Simulation summary

* Al₈PAs₃Sb₄ (space group C2): PBEsol hole mass (harmonic mean over directions) 0.238 m_e, shear modulus (Hill average) 34.11 GPa, Young's modulus (Hill average) 86.84 GPa, Poisson's ratio (Hill average) 0.273, Vickers hardness (empirical estimate) 5.150 GPa
* Zr-Nb-Pt compound Zr₃Nb₂Pt (space group Cmmm): PBEsol energy of formation -0.31 eV per atom
* Ca2BiInS5 (space group Cmc21), at 6 GPa: PBEsol volume 20.7 Å³ per atom
* C₃H₇NO₂ (space group P-1): MACE-MPA-0 (machine-learned potential) (remark: doubtful: it includes the strain energy of another functional's geometry) energy of formation -0.62 eV per atom [observed: formation enthalpy -517.1 kJ/mol]
* potassium zirconium titanium oxide K₂ZrTiO₆ (space group Cm), +0.8% axial strain in the [100] direction: PBEsol volume 13.3 Å³ per atom
* Fe-Pd-Ni compound FePd₄Ni₄ (space group C2/m), +2% (100) biaxial strain: SevenNet-l3i5 (machine-learned potential) energy relative to the unstrained cell 9.785 meV/atom, mean in-plane stress, positive in tension 5.920 GPa
* BaSrAu3Pb4As (space group Pmm2), on the lattice of BaSrAu3Al4As: r²SCAN mean distance to the nearest neighbour 2.748 Å, mean distance from the Pb site to its first shell of neighbours 2.649 Å
* β-Mn-type Mo₃Al₂C, -1.5% (110) biaxial strain: PET-MAD-S 1.6 (machine-learned potential) energy relative to the unstrained cell 8.084 meV/atom, mean in-plane stress, positive in tension -6.712 GPa